CdSiP2 chalcopyrite, Ti-for-Cd substitution (Ti_Cd), 1 in 10
functional: HSE
calculated largest eigenvalue gap in the neighborhood of the Fermi level: 1.363 eV
calculated HOMO-LUMO energy gap ΔEHL: 1.363 eV
total magnetization of the cell: 2 Bohr magnetons
max. atomic spin moment ms: 1.446 Bohr magnetons
measured: undoped CdSiP2 (chalcopyrite, I-42d): band gap = 2.1 eV (300 K)

ordered MoS1.75Se0.25 in P3m1, trigonal
functional: HSE06@PBE
calculated largest eigenvalue gap in the neighborhood of the Fermi level: 1.164 eV
calculated HOMO-LUMO energy gap ΔEHL: 1.164 eV

beta-HfMo2O8 in C2/c, monoclinic, Zr-for-Hf substitution (Zr_Hf), 1 in 4
functional: HSE
calculated largest eigenvalue gap in the neighborhood of the Fermi level: 4.367 eV
calculated HOMO-LUMO energy gap ΔEHL: 4.367 eV

ordered Sn0.125Ge0.875Se0.875Te0.125 in Pm, monoclinic, neutral Cu in an interstitial position (Cu_i), 32-atom cell
functional: HSE
calculated largest eigenvalue gap in the neighborhood of the Fermi level: 0.951 eV
calculated HOMO-LUMO energy gap ΔEHL: 0.000 eV

La3Au3Sb4 (lanthanum gold antimonide) in I-43d, cubic, Ag-for-Au substitution (Ag_Au), 1 in 12
functional: HSE
calculated largest eigenvalue gap in the neighborhood of the Fermi level: 0.853 eV
calculated HOMO-LUMO energy gap ΔEHL: 0.853 eV
measured: undoped La3Au3Sb4 (I-43d): band gap = 0.15 eV (polycrystal, optical reflectivity)

fergusonite CaMoO4, Sc-for-Mo substitution (Sc_Mo), 1 in 4
functional: HSE
calculated largest eigenvalue gap in the neighborhood of the Fermi level: 2.234 eV
calculated HOMO-LUMO energy gap ΔEHL: 0.662 eV
total magnetization of the cell: 3 Bohr magnetons
max. atomic spin moment ms: 0.801 Bohr magnetons
measured: undoped CaMoO4 (I41/a): band gap = 3.87 eV (powder, optical band gap)

BaSn2O3 (barium tin oxide) in Pca2_1, orthorhombic, N-for-O substitution (N_O) (site 2 of 3), 1 in 12
functional: HSE
calculated largest eigenvalue gap in the neighborhood of the Fermi level: 1.111 eV
total magnetization of the cell: 1 Bohr magnetons
max. atomic spin moment ms: 0.229 Bohr magnetons

AlVO4 (aluminum vanadium oxide) in F-43m, cubic
functional: rVV10
calculated largest eigenvalue gap in the neighborhood of the Fermi level: 3.361 eV
calculated HOMO-LUMO energy gap ΔEHL: 3.361 eV

2H-CuAlO2, Tl-for-Al substitution (Tl_Al), 1 in 18
functional: HSE
calculated largest eigenvalue gap in the neighborhood of the Fermi level: 3.116 eV
calculated HOMO-LUMO energy gap ΔEHL: 3.116 eV

Cu2BiInSe4 (copper bismuth indium selenide) in I-42m, tetragonal, neutral Cu-on-In antisite defect (Cu_In), 32-atom cell
functional: HSE
remark: doubtful: the run may have ended in a false, metastable or unconverged electronic or spin state
calculated largest eigenvalue gap in the neighborhood of the Fermi level: 1.006 eV
calculated HOMO-LUMO energy gap ΔEHL: 0.000 eV

epsilon-InSe in P-6m2, Pt substituting for Se (site 1 of 2), 1 in 16
functional: HSE
calculated largest eigenvalue gap in the neighborhood of the Fermi level: 1.296 eV
calculated HOMO-LUMO energy gap ΔEHL: 1.296 eV
measured: undoped InSe (P-6m2): band gap = 1.31 eV (4 K, near-band-edge photoluminescence peak)

wolframite-type FeVO4, neutral vacant Fe site (Va_Fe), 24-atom cell
functional: HSE
remark: not the ground state
calculated largest eigenvalue gap in the neighborhood of the Fermi level: 1.957 eV
calculated HOMO-LUMO energy gap ΔEHL: 1.957 eV
total magnetization of the cell: 12 Bohr magnetons
max. atomic spin moment ms: 4.107 Bohr magnetons
measured: undoped FeVO4 (P-1): optical gap = 2.1 eV

AlB2PAs2 in Imm2, orthorhombic, neutral vacant As site (Va_As), 30-atom cell
functional: HSE
calculated largest eigenvalue gap in the neighborhood of the Fermi level: 0.736 eV
calculated HOMO-LUMO energy gap ΔEHL: 0.000 eV
total magnetization of the cell: 1 Bohr magnetons
max. atomic spin moment ms: 0.205 Bohr magnetons

Cs2PdSeTe in Cm, Br substituting for Te, 1 in 7
functional: HISS
calculated largest eigenvalue gap in the neighborhood of the Fermi level: 1.287 eV
calculated HOMO-LUMO energy gap ΔEHL: 1.287 eV
total magnetization of the cell: 1 Bohr magnetons
max. atomic spin moment ms: 0.573 Bohr magnetons

AgZn2AlSe4 (silver zinc aluminum selenide) in I-42m, tetragonal
functional: HSE
calculated largest eigenvalue gap in the neighborhood of the Fermi level: 2.212 eV
calculated HOMO-LUMO energy gap ΔEHL: 2.212 eV

Mg2VO3 in Immm
functional: B3PW91
calculated largest eigenvalue gap in the neighborhood of the Fermi level: 3.532 eV
calculated HOMO-LUMO energy gap ΔEHL: 3.532 eV
max. atomic spin moment ms: 2.564 Bohr magnetons